Computed values

r2SCAN+D3(BJ)-ATM run on InBNP [P3m1] finished: ΔHf = -0.3 eV/atom
DFT (PBE) run on AlBNAs [R3m, no. 160] (remark: doubtful: it includes the strain energy of another functional's geometry) finished: ΔHf = -0.5 eV/atom
rVV10 run on 3R-WSe2 [R3m] finished: ΔHf = -0.5 eV/atom; vs experiment: WSe2 (P63/mmc): formation enthalpy -190 kJ/mol (at 298 K)
DFT (PBE) run on Pb₂SSe [R3̄m, no. 166] (remark: doubtful: it includes the strain energy of another functional's geometry) finished: ΔHf = -0.6 eV/atom